Simulation summary

Within r²SCAN, Rb2ZrCl2Br4 (C2/m) (-1% uniaxial strain along [010]) is found to have a lattice constant a of 12.62 Å, a lattice constant b of 7.466 Å, a lattice constant c of 6.263 Å, a density of 3.693 g/cm³, a mean distance to the nearest neighbour of 2.755 Å and a shortest distance from Br to its first shell of neighbours of 2.641 Å.
Within r²SCAN, matlockite-type BaFI is found to have a lattice constant a of 4.671 Å, a lattice constant c of 8.039 Å, a density of 5.363 g/cm³ and a mean distance to the nearest neighbour of 2.997 Å. In experiments on it, a = 4.66 Å (PbFCl type). In experiments on BaFI (P4/nmm), the density is 5.45 g/cm³ (Eu-doped).
ordered Ba0.5Sr0.25Ca0.25 (F-43m, cubic) was studied in r²SCAN, where its lattice constant a equals 9.651 Å, its density equals 2.974 g/cm³ and its mean distance to the nearest neighbour equals 4.179 Å.
BiSbSTe2 (C2/m, monoclinic) was studied in r²SCAN+D3(BJ), where its lattice constant a equals 20.43 Å, its lattice constant b equals 4.225 Å, its lattice constant c equals 7.270 Å, its density equals 6.580 g/cm³, its mean distance to the nearest neighbour equals 2.828 Å and its β of the conventional cell equals 96.05 °.
Within r²SCAN, GeSi2 (I-4m2, tetragonal) is found to have a lattice constant a of 3.895 Å, a lattice constant c of 16.52 Å, a density of 3.413 g/cm³ and a mean distance to the nearest neighbour of 2.379 Å.
Within r²SCAN, chalcopyrite CuGaSe2 (+2.25% biaxial strain in the (110) plane) is found to have a lattice constant a of 5.629 Å, a lattice constant c of 11.35 Å, a density of 5.383 g/cm³, a mean distance to the nearest neighbour of 2.429 Å, a shortest distance from Se to its first shell of neighbours of 2.424 Å and a longest distance from Se to its first shell of neighbours of 2.465 Å. Measurements on unstrained CuGaSe2 (chalcopyrite, I-42d) find a = 5.614, c = 11.022 Å (X-ray diffraction) and a density of 5.56 g/cm³.
Within r²SCAN, BaSr2CaSe4 (P2/m) is found to have a lattice constant a of 7.710 Å, a lattice constant b of 4.452 Å, a lattice constant c of 7.719 Å, a density of 4.443 g/cm³, a mean distance to the nearest neighbour of 3.120 Å and a β of the conventional cell of 109.4 °.
Within r²SCAN, Sc2As (P4/nmm, tetragonal) is found to have a lattice constant a of 3.988 Å, a lattice constant c of 7.473 Å, a density of 4.607 g/cm³ and a mean distance to the nearest neighbour of 2.777 Å.
Within r²SCAN, LaPt3Al2 (P6/mmm, hexagonal) is found to have a lattice constant a of 5.631 Å, a lattice constant c of 3.963 Å, a density of 11.87 g/cm³, a mean distance to the nearest neighbour of 2.678 Å, a shortest distance from Al to its first shell of neighbours of 2.563 Å and a longest distance from Al to its first shell of neighbours of 2.563 Å.
Within r²SCAN, LuAuOS (Cmme, orthorhombic) is found to have a lattice constant a of 5.471 Å, a lattice constant b of 5.500 Å, a lattice constant c of 9.068 Å, a density of 10.23 g/cm³ and a mean distance to the nearest neighbour of 2.313 Å.
Within HSE06, ordered Mg0.5Hg0.5Se (I-42d, tetragonal) (+1% uniaxial strain along [001]) is found to have a lattice constant a of 6.019 Å, a lattice constant c of 12.31 Å, a density of 5.699 g/cm³, a mean distance to the nearest neighbour of 2.604 Å, a shortest distance from Se to its first shell of neighbours of 2.580 Å and a longest distance from Se to its first shell of neighbours of 2.675 Å.
PtNi3Ge2 (P4mm, tetragonal) was studied in PBEsol, where its lattice constant a equals 3.557 Å, its lattice constant c equals 6.068 Å, its density equals 11.17 g/cm³, its mean distance to the nearest neighbour equals 2.347 Å and its mean distance from Ni to its 9 nearest neighbours equals 2.529 Å.
ordered SrGa1.5Al2.5 (P-4m2, tetragonal) was studied in r²SCAN, where its lattice constant a equals 4.416 Å, its lattice constant c equals 11.02 Å, its density equals 4.013 g/cm³ and its mean distance to the nearest neighbour equals 2.760 Å.
Within r²SCAN, paramontroseite VO2 (Pnma) (+2.4% biaxial strain in the (010) plane) is found to have a lattice constant a of 9.509 Å, a lattice constant b of 2.823 Å, a lattice constant c of 4.923 Å, a density of 4.168 g/cm³, a mean distance to the nearest neighbour of 1.861 Å and a shortest distance from O to its first shell of neighbours of 1.859 Å. In the lab, VO2 (Pnma) shows a = 9.39, b = 2.93, c = 4.89 Å (diffraction, on the paper's own axes). In the lab, unstrained VO2 (paramontroseite, orthorhombic, Pnma) shows a density of 4 g/cm³.
Within r²SCAN, ordered HgSe0.75Te0.25 (R3m, rhombohedral) (+1.2% biaxial strain in the (11-20) plane) is found to have a lattice constant a of 4.469 Å, a lattice constant c of 44.04 Å, a density of 7.724 g/cm³, a mean distance to the nearest neighbour of 2.703 Å, a shortest distance from Te to its first shell of neighbours of 2.803 Å and a longest distance from Te to its first shell of neighbours of 2.853 Å.
Hf2SnS3Se3 (P3m1, trigonal) was studied in r²SCAN+D3(BJ), where its lattice constant a equals 3.701 Å, its lattice constant c equals 18.17 Å, its density equals 6.231 g/cm³, its mean distance to the nearest neighbour equals 2.608 Å, its shortest distance from S to its first shell of neighbours equals 2.543 Å and its longest distance from S to its first shell of neighbours equals 2.581 Å.